monoclinic O₃Pb₂ (P2₁/c) was studied in PBEsol, where its atomic volume equals 15.4 A^3/atom. In experiments on it, the volume is 15.28 Å³/atom (diffraction).
orthorhombic F₆HgPb₂ (Immm) was studied in r2SCAN, where its atomic volume equals 16.2 A^3/atom.
Within MACE-MPA-0 (machine-learned potential), monoclinic IrZnZr₂ (P2₁/m) is found to have an atomic volume of 19.0 A^3/atom.
Within r2SCAN, hexagonal AgCa₃Ga₃Sn₂ (P6̄2m) is found to have an atomic volume of 23.5 A^3/atom.
Within PBEsol, monoclinic GdO₄Ta (P2/c) is found to have an atomic volume of 12.5 A^3/atom. Measurements on it find a volume of 12.61 Å³/atom (diffraction).
Within HSE06, Ba2CdZnO2S2 (P3m1) is found to have an atomic volume of 22.8 A^3/atom.
Within PBEsol, tetragonal Ag₂MgS₄Ti (I4̄) is found to have an atomic volume of 22.0 A^3/atom.
Within r2SCAN, triclinic BGaIn₂NP₃ (P1) is found to have an atomic volume of 17.6 A^3/atom.
monoclinic Rh₃Sc₂Sn₂ (Cm) was studied in r2SCAN, where its atomic volume equals 18.2 A^3/atom.
Within r2SCAN, monoclinic Fe₂O₇P₂ (C2/m) is found to have an atomic volume of 10.9 A^3/atom. As measured, Fe2O7P2 (P21/c) has a volume of 10.37 Å³/atom (296 K, diffraction).
Within r2SCAN, tetragonal Ca₄InZn₃ (I4/mmm) is found to have an atomic volume of 25.5 A^3/atom.
Within PBEsol, rhombohedral AlSY₃ (R3̄m) is found to have an atomic volume of 26.1 A^3/atom.